{"compound": "Sc4CSeS", "space_group": "Imma", "method": "DFT-PBEsol", "volume [Å³ per atom]": 19.0}
{"compound": "Ti3Au4", "space_group": "I4/mmm", "method": "DFT-PBEsol", "volume [Å³ per atom]": 16.4}
{"compound": "ScAgTe2O8", "space_group": "Cmmm", "method": "MACE-MPA-0 (machine-learned potential)", "volume [Å³ per atom]": 13.3}
{"compound": "Ba3SrHf2Se8", "space_group": "Pm", "method": "DFT-PBEsol", "volume [Å³ per atom]": 31.4}
{"compound": "ordered Au2Si0.5Ge0.5O3", "space_group": "P1", "method": "DFT (r2SCAN)", "volume [Å³ per atom]": 14.8}
{"compound": "Y4SnSbSeS", "space_group": "P2/m", "method": "DFT-PBEsol", "volume [Å³ per atom]": 25.2}
{"compound": "NaLuO2", "space_group": "I41/amd", "method": "PET-OMAD-S+D3(BJ) (machine-learned potential)", "remark": "doubtful: it relaxed to a cell whose proportions differ from the given one's by over 8%", "volume [Å³ per atom]": 12.0}
{"compound": "Sr2PdNiAs4", "space_group": "Amm2", "method": "SevenNet-l3i5 (machine-learned potential)", "volume [Å³ per atom]": 21.3}
{"compound": "Cd5Se4Te", "space_group": "I-4", "method": "PET-OMat-S (machine-learned potential)", "volume [Å³ per atom]": 31.1}
{"compound": "BaSr5N3H3", "space_group": "P31m", "method": "hybrid DFT (HSE06)", "volume [Å³ per atom]": 20.2}
{"compound": "TiMnCoGe", "space_group": "F-43m", "method": "MACE-MPA-0 (machine-learned potential)", "volume [Å³ per atom]": 12.5}
{"compound": "TiNbTe", "space_group": "P4/nmm", "method": "rev-vdW-DF2", "volume [Å³ per atom]": 21.0}
{"compound": "Fe8N", "space_group": "I4/mmm", "method": "DFT (r2SCAN)", "volume [Å³ per atom]": 11.2}
{"compound": "TaRh3", "space_group": "P6_3/mmc", "experimental value": "TaRh3 (Pm-3m): volume 14.38 Å³/atom (diffraction)", "method": "PET-OMat-S (machine-learned potential)", "volume [Å³ per atom]": 14.8}
{"compound": "Sc2MoGa5", "space_group": "I4mm", "method": "PET-OMAD-S (machine-learned potential)", "volume [Å³ per atom]": 16.2}
{"compound": "SrPdSi3", "space_group": "I4mm", "method": "DFT (r2SCAN)", "volume [Å³ per atom]": 18.6}
{"compound": "Co3RuCu2Al6", "space_group": "I4mm", "method": "DFT-PBEsol", "volume [Å³ per atom]": 12.2}
{"compound": "SmTlSe2", "space_group": "R-3m", "method": "DFT (r2SCAN)", "volume [Å³ per atom]": 30.5}
{"compound": "ordered Cs0.5Rb0.5NaSe0.5S0.5", "space_group": "Imm2", "method": "hybrid DFT (HSE06)", "volume [Å³ per atom]": 31.0}
{"compound": "Pd4Ga3Ge", "space_group": "R3", "method": "DFT-PBEsol", "volume [Å³ per atom]": 14.7}
{"compound": "NiTi", "space_group": "P2_1/m", "experimental value": "volume 13.73 Å³/atom (diffraction)", "method": "PET-OMat-S (machine-learned potential)", "volume [Å³ per atom]": 13.7}
{"compound": "Co2Ni3Pt5Cu6", "space_group": "P1", "method": "DFT-PBEsol", "volume [Å³ per atom]": 12.4}
{"compound": "AgHg2AlTe4", "space_group": "I-42m", "method": "DFT (LDA)", "volume [Å³ per atom]": 30.9}
{"compound": "ordered Sn0.25Si0.75", "space_group": "Cm", "method": "PET-OMat-S (machine-learned potential)", "volume [Å³ per atom]": 26.0}